In experiments on unstrained HfRu (Pm-3m), the volume is 16.90 Å³/atom (diffraction). Calculations on B2 HfRu [Pm-3m] (+1.5% uniaxial strain along [111]) with DFT (PBEsol) yield a volume of 16.5 Å³/atom.
With PET-OMat-S (machine-learned potential), we obtain for In5GaNAs5 [Cm] (at 4 GPa) a volume of 24.4 Å³/atom.
With DFT (PBEsol), we obtain for Mo4Mn5CrNi2 [C2/m] a volume of 12.0 Å³/atom.
With DFT (PBEsol), we obtain for orthorhombic In₂TeSe [Fmmm] (-2.25% biaxial strain in the (010) plane) a volume of 27.7 Å³/atom.
Calculations on Sc2Pd9Ga [P4/mmm] with HISS yield a volume of 15.4 Å³/atom.
With r2SCAN+D3(BJ), we obtain for triclinic C₆H₁₀Cl₄N₄Ni [P1̄] a volume of 11.9 Å³/atom.
With r2SCAN+D3(BJ), we obtain for monoclinic Na₆H₄ClF [C2/m] a volume of 14.7 Å³/atom.
Calculations on cubic SnS₂ [Fd3̄m] (at 3 GPa) with PBEsol+D3(BJ) yield a volume of 21.1 Å³/atom.
With DFT (PBEsol), we obtain for tetragonal Ga₇N₅P₂ [I4̄m2] (+2% uniaxial strain along [001]) a volume of 13.6 Å³/atom.
With DFT (r2SCAN), we obtain for tetragonal Mn₅AlSi₄ [P4/mmm] a volume of 11.6 Å³/atom.
With GFN1-xTB (tight binding), we obtain for C3Si [Pmma] (+3% biaxial strain in the (001) plane) a volume of 8.6 Å³/atom.
In the lab, Y (P63/mmc) shows a volume of 33.18 Å³/atom (diffraction). Calculations on hcp Y [P63/mmc] with DFT (PBEsol) yield a volume of 31.3 Å³/atom.
With DFT (PBEsol), we obtain for rhombohedral BaBiSeS [R3m] a volume of 29.1 Å³/atom.
With hybrid DFT (HSE06), we obtain for orthorhombic SrCd₆ZnAg₃ [Amm2] a volume of 22.7 Å³/atom.
Calculations on rhombohedral Ce₂Rh₃Al [R3̄m] with MACE-MPA-0 (machine-learned potential) yield a volume of 18.3 Å³/atom.
Calculations on hexagonal Mg₃Y₃PtCu₂ [P6̄2m] with SevenNet-l3i5 (machine-learned potential) yield a volume of 21.6 Å³/atom.
With rev-vdW-DF2, we obtain for triclinic AsF₄ [P1] a volume of 14.1 Å³/atom.
With hybrid DFT (HSE06), we obtain for hexagonal RbAlSbH [P6₃mc] a volume of 27.6 Å³/atom.
With optPBE-vdW, we obtain for rhombohedral BaPdMnGa [R3m] a volume of 24.8 Å³/atom.
With DFT (r2SCAN), we obtain for trigonal PdCu₂Te₆ [P3̄1m] a volume of 24.1 Å³/atom.
With DFT (r2SCAN), we obtain for orthorhombic KLaAs [Imm2] (at 2 GPa) a volume of 29.9 Å³/atom.
Calculations on F [I4/m] (at 8 GPa) with PET-OMat-S+D3(BJ) (machine-learned potential) yield a volume of 11.3 Å³/atom.
With DFT (r2SCAN), we obtain for orthorhombic PdSiTe [Pca2₁] (+3% biaxial strain in the (100) plane) a volume of 21.1 Å³/atom.
Calculations on trigonal PbMn₂S₆ [P3̄1m] with SevenNet-l3i5 (machine-learned potential) (remark: not the ground state; doubtful: it relaxed to a cell whose proportions differ from the given one's by over 8%) yield a volume of 21.6 Å³/atom.
With DFT (PBEsol), we obtain for tetragonal Hf₄ZrN₄ [I4/m] (-0.5% biaxial strain in the (001) plane) a volume of 12.7 Å³/atom.
Experiment gives unstrained MgTa2O6 (P42/mnm) a volume of 11.38 Å³/atom (diffraction). With DFT (r2SCAN), we obtain for trirutile MgTa₂O₆ (-1.5% uniaxial strain along [110]) a volume of 11.3 Å³/atom.
With MACE-MPA-0 (machine-learned potential), we obtain for monoclinic FeCo₃Pd [P2₁/m] a volume of 12.3 Å³/atom.
Calculations on trigonal In₂AlP₂As [P3m1] with DFT (r2SCAN) yield a volume of 24.7 Å³/atom.
With DFT (PBEsol), we obtain for RbKBrI [P4/mmm] (-1.6% biaxial strain in the (110) plane) a volume of 40.9 Å³/atom.
Calculations on trigonal Li₂AgF₃ [P3̄m1] (at 6 GPa) with AM05 yield a volume of 9.5 Å³/atom.
Calculations on W3GaC2 [P63/mmc] with GAM yield a volume of 12.2 Å³/atom.
When unstrained Gd2O2S (P-3m1) is measured, the volume is 17.15 Å³/atom (293 K, diffraction). Calculations on hexagonal Gd2O2S [P-3m1] (+2.25% biaxial strain in the (11-20) plane) with CHGNet 0.3.0 (machine-learned potential) yield a volume of 17.7 Å³/atom.